{"formula": "BeBiCl5", "sg": "P-1", "xc": "r2SCAN+rVV10", "formation enthalpy [eV/atom]": -1.43}
{"formula": "ZnCu2SiTe4", "sg": "I-42m", "xc": "HSE06+D3", "formation enthalpy [eV/atom]": -0.23}
{"formula": "Al4In8Ag3Pt3", "sg": "P4/mmm", "xc": "r2SCAN", "formation enthalpy [eV/atom]": -0.42}
{"formula": "BeAg2Cl4", "sg": "I-42m", "xc": "r2SCAN+rVV10", "formation enthalpy [eV/atom]": -1.06}
{"formula": "Ga2Pd2Sr", "sg": "I4/mmm", "xc": "r2SCAN", "formation enthalpy [eV/atom]": -0.74}
{"formula": "AlNi3Nb2", "sg": "P63/mmc", "xc": "r2SCAN", "formation enthalpy [eV/atom]": -0.37}
{"formula": "SnRb3F5", "sg": "I4cm", "xc": "PBE", "formation enthalpy [eV/atom]": -2.52}
{"formula": "orthorhombic Sb2O3", "sg": "Pccn", "xc": "r2SCAN", "formation enthalpy [eV/atom]": -1.40, "measured": "formation enthalpy = -705 kJ/mol (orthorhombic, 298 K)"}
{"formula": "MnCuSeI", "sg": "Cc", "xc": "r2SCAN", "formation enthalpy [eV/atom]": -0.52}
{"formula": "Ta2VN3", "sg": "P-62m", "xc": "r2SCAN", "formation enthalpy [eV/atom]": -1.30}
{"formula": "Y3Fe5O12", "sg": "C2", "xc": "r2SCAN+U", "formation enthalpy [eV/atom]": -2.38, "measured": "Y3Fe5O12 (cubic garnet, Ia-3d): formation enthalpy = -4980 kJ/mol (powder, 298 K, oxide melt drop solution calorimetry)"}
{"formula": "Co3Fe", "sg": "P63/mmc", "xc": "r2SCAN", "formation enthalpy [eV/atom]": 0.06}
{"formula": "Pd2Rh2V", "sg": "Cmcm", "xc": "r2SCAN", "formation enthalpy [eV/atom]": -0.27}
{"formula": "Au4I3Br", "sg": "Cm", "xc": "r2SCAN+rVV10", "formation enthalpy [eV/atom]": -0.03}
{"formula": "TiCsBr3", "sg": "Cmcm", "xc": "r2SCAN", "formation enthalpy [eV/atom]": -1.71}
{"formula": "CaSiP2", "sg": "I-42d", "xc": "r2SCAN+rVV10", "formation enthalpy [eV/atom]": -0.80}